DFT results

| Crystal | Space group | Case | Method | Remark | Result | experiment |
|---|---|---|---|---|---|---|
| TaRh5 | Cmmm, No. 65 | (010) in-plane biaxial strain of +0.5% | DFT (PBEsol) | - | volume 14.1 Å³/atom | - |
| Pt2AgIn4 | R-3m | on the lattice of Ni2AgIn4 | r2SCAN meta-GGA | - | mean distance to the nearest neighbour 2.667 Å; mean distance from the Pt site to its 8 nearest neighbours 2.686 Å | - |
| ScY2GaN4 | Cmmm, No. 65 | - | DFT (PBEsol) | - | mean electron mass 0.22 m_e | - |
| Ni3Au2Zn3 | P-4m2 | +1.5% uniaxial strain along [001] | r2SCAN meta-GGA | - | mean transverse strain -0.581 % | - |
| FeCoCl3I | P1, No. 1 | - | HSE06 hybrid DFT | - | net moment 1.17 μB/atom | - |
| Ba2CoCuN | P4/mmm, No. 123 | - | r2SCAN meta-GGA | - | volume 22.8 Å³/atom | - |
| RbKSc2Sb2O | I4mm, No. 107 | - | BEEF-vdW | - | density of states within about 0.2 eV of the Fermi level 0.059 states/eV per atom | - |
| Mg4IrPdIn2 | P-6m2 | - | r2SCAN meta-GGA | - | elastic constant C33 120.5 GPa; elastic constant C44 23.09 GPa; Poisson's ratio (Hill average) 0.344; longitudinal speed of sound in a polycrystal 4.304 km/s; transverse speed of sound in a polycrystal 2.099 km/s; elastic Debye temperature 260.7 K | - |
| Li2CdSnS4 | I-42m, No. 121 | - | DFT (PBEsol) | - | elastic Debye temperature 253.3 K | - |
| ReFe2Si3 | Cmmm | - | r2SCAN meta-GGA | doubtful | bulk modulus 164 GPa | - |
| Sr6CSeCl6 | P4/mmm, No. 123 | - | r2SCAN meta-GGA | - | volume 30.0 Å³/atom | - |
| WTiMoS6 | P3m1 | - | DFT-LDA | - | density of states within about 0.2 eV of the Fermi level 0.188 states/eV per atom | - |
| tetragonal SrTiO3 | I4/mcm | - | AM05 | - | calculated smallest direct gap 1.962 eV | band gap 3.26 eV (perovskite, single crystal, 3 K, optical absorption) |
| MgCdZn4Se6 | P3m1, No. 156 | -0.75% uniaxial deformation along [1-100] | DFT (PBEsol) | - | hole mass (harmonic mean over directions) 0.356 m_e; energy relative to the unstrained cell 0.314 meV/atom; uniaxial stress, positive in tension -0.474 GPa | - |
| In2MnZnF6 | Fm-3m, No. 225 | -2% uniaxial deformation along [110] | HSEsol | - | net moment 0.50 μB/atom | - |
| Sr4CuAuAs2 | P4/mmm, No. 123 | - | r2SCAN meta-GGA | - | density 5.803 g/cm³; mean distance to the nearest neighbour 3.281 Å; lattice constant a 5.366 Å; lattice constant c 7.561 Å; mean distance from the As site to its 8 nearest neighbours 3.282 Å | - |
| Ba3SrAu2O | C2/m | - | r2SCAN meta-GGA | - | density of states within about 0.2 eV of the Fermi level 0.747 states/eV per atom | - |
| ZrTi6Sn4 | R-3m, No. 166 | (0001) in-plane biaxial strain of +2% | DFT-LDA | - | calculated band gap 0.00 eV | - |
| Mg2In3MnS8 | R-3m, No. 166 | under 0.5 GPa | PBEsol+DMFT | - | largest lasting moment of a d shell in the paramagnet 3.976 μB; largest instantaneous moment of a d shell 4.100 μB | - |
| Mn7Sn | I4/mmm, No. 139 | - | r2SCAN meta-GGA | not the ground state; doubtful | volume 15.4 Å³/atom | - |
| NbIrCo2 | Amm2 | - | optB88-vdW | - | density of states within about 0.2 eV of the Fermi level 0.827 states/eV per atom | - |
| Mo3Ir2Cu3 | R32, No. 155 | - | MACE-MPA-0 (machine-learned potential) | without LO-TO splitting | top optical phonon 279 cm-1 | - |
| ordered Hf0.75Ti0.25Fe2 | R3m, No. 160 | (10-10) in-plane biaxial strain of +0.75% | DFT (PBEsol) | doubtful | calculated band gap 0.00 eV | - |
| ScZrP2 | R-3m | -1.2% uniaxial strain along [0001] | DFT (PBEsol) | - | calculated band gap 0.00 eV | - |